fluorite-type CoSi2 (Fm-3m), (111) surface, 9.2 Å film / DFT (LDA) (remark: doubtful: it includes the strain energy of another functional's geometry) / E_surf 1.85 J/m2
Mo3TaS6Se2 (P3m1) / PBE+D3(BJ) / a 3.220 Å / unit cell dimension c 24.36 Å
Ga3P2As (#119) / HSE06@PBE / theoretical band-gap energy 2.05 eV
strontium chloride (SrCl2) (#58) / DFT (r2SCAN) / heat of formation -2.81 eV/atom; vs experiment: SrCl2 (cubic, Fm-3m): formation enthalpy -828.9 kJ/mol (298 K)
CdI2-type iron(II) bromide / DFT (LDA) / volume per atom 22.2 Å³ per atom; vs experiment: volume 25.63 Å³/atom (293 K, diffraction)
Ga3AsSb2 (#156), (11-20)-oriented surface, film thickness 6.3 Å / DFT-PBEsol / mean NN distance 2.554 Å / slab thickness between the outermost nuclei 4.892 Å / minimum distance between any two atoms 2.445 Å
Sb3GaSeS3Te2 (#8) / rev-vdW-DF2 / volume per atom 26.6 Å³ per atom
Hf4Sn2SiGeO16 (P-4m2) / MACE-MPA-0 (machine-learned potential) (remark: doubtful: the cell and its end members may not have kept one structure) / E_mix (ref. Hf2SnSiO8 and Hf2SnGeO8, both I-4m2) 1.197 meV per atom
ordered GaSe0.5S0.5 (#187), sulfur-site phosphorus, 12.5% P doping / hybrid DFT (HSE06) (remark: doubtful) / total spin magnetic moment of the cell 0.500 Bohr magnetons / highest spin moment of any atom 0.124 Bohr magnetons
Zn4SO3 (P-43m), neutral Zn vacancy, 32-atom cell / DFT-PBE (remark: doubtful: the moment doesn't fit the electron count, so bands are partly filled on this k-mesh) / theoretical largest Eg near the Fermi energy 0.665 eV / theoretical HOMO-LUMO gap 0.000 eV
boron nitride (BN) (#187), 2D slab, 1 layer thick / hybrid DFT (HSE06) / theoretical minimum direct band gap 6.102 eV; vs experiment: BN (hexagonal (h-BN), P63/mmc): smallest direct gap 6.45 eV (film, doped, 300 K, photocurrent excitation spectroscopy)
C54 titanium disilicide, (010)-oriented surface, film thickness 8.2 Å / DFT-PBEsol / mean NN distance 2.493 Å / slab thickness between the outermost nuclei 7.083 Å / minimum distance between any two atoms 2.482 Å
ordered Zr0.5Ti0.5O2 (#119), biaxially strained by -1% in the (001) plane / DFT-PBEsol / a 3.848 Å / unit cell dimension c 10.25 Å
IrAsI (P3m1), sheet, 4 layers / optB88-vdW / energy of cleavage 0.58 J/m2
wurtzite copper(I) chloride / DFT (LDA) / volume per atom 18.0 Å³ per atom; vs experiment: volume 21.25 Å³/atom (diffraction)
ordered In0.75Ga0.25Se0.5S0.5 (#156), sulfur-site iodine (site 1 of 2), 12.5% I doping / PBE+D3(BJ) (remark: doubtful: the moment doesn't fit the electron count, so bands are partly filled on this k-mesh) / total spin magnetic moment of the cell 0.676 Bohr magnetons / highest spin moment of any atom 0.054 Bohr magnetons
zincblende aluminum arsenide (#216), aluminum-site silicon, 1 in every 16 substituted / HSEsol / theoretical largest Eg near the Fermi energy 1.955 eV / theoretical HOMO-LUMO gap 0.000 eV; vs experiment: undoped AlAs (F-43m): band gap 2.16 eV (298 K)
BAlAsSb (#160), (11-20)-oriented surface, film thickness 7.7 Å / MACE-MPA-0 (machine-learned potential) / E_surf 0.55 J/m2
ordered PbS0.5Se0.5 (#166), neutral sulfur monovacancy, 28-atom supercell under +1.5% (0001) biaxial strain ({111} of the parent cubic lattice), pure-element chemical potentials / PET-OMat-S (machine-learned potential) / formation energy 2.10 eV
TiNb3C2N2 (#187), (11-20)-oriented surface, film thickness 7.6 Å / DFT (r2SCAN) / E_surf 3.06 J/m2
LaNi2Ge2 (#139), (100)-oriented surface, film thickness 8.3 Å / DFT-PBEsol / E_surf 1.41 J/m2
TiPdSi2 (#11) / DFT-PBEsol / heat of formation -0.55 eV/atom
Si3C (#115), silicon-site phosphorus (next to 4 Si), 3.33% P doping, +1.2% biaxial strain in the (001) plane / GFN1-xTB (tight binding) / DOS within ~0.4 eV of EF 0.112 states/eV per atom
TiTaSi4 (P2/c), (001) surface, 8.3 Å film / DFT-PBE / work function 4.27 eV
chalcopyrite CuGaTe2 (I-42d), (110) surface, 8.5 Å film / MACE-MPA-0 (machine-learned potential) / E_surf 0.29 J/m2
ordered CdS0.75Se0.25 (#156), neutral hydrogen interstitial defect, 32-site supercell, all Δμ = 0 relative to the elemental phases / DFT-PBE (remark: doubtful: it includes the strain energy of another functional's geometry) / formation energy 2.12 eV
LiGe2N3 (Cmc21), (110) surface, 9.6 Å film / DFT-PBEsol / VBM depth below vacuum 5.75 eV
SnSiO4 (C2221) / RPBE / directional harmonic mean hole mass ⟨1/mh*⟩⁻¹ 3.528 m0
silicon carbide (SiC) (#187), 2D slab, 3-layer slab / DFT (LDA) / VBM depth below vacuum 5.16 eV; vs experiment: SiC (cubic, F-43m): ionisation energy 7 eV (photoemission threshold)
beta-hafnium nitride iodide / DFT-PBE / theoretical minimum direct band gap 2.226 eV
AlB3N2P2 (#11) / GFN1-xTB (tight binding) / electron effective mass m* 1.46 m0
TaB (Cmcm) / PET-MAD-S 1.6 (machine-learned potential) / volume per atom 11.2 Å³ per atom; vs experiment: volume 11.21 Å³/atom (diffraction)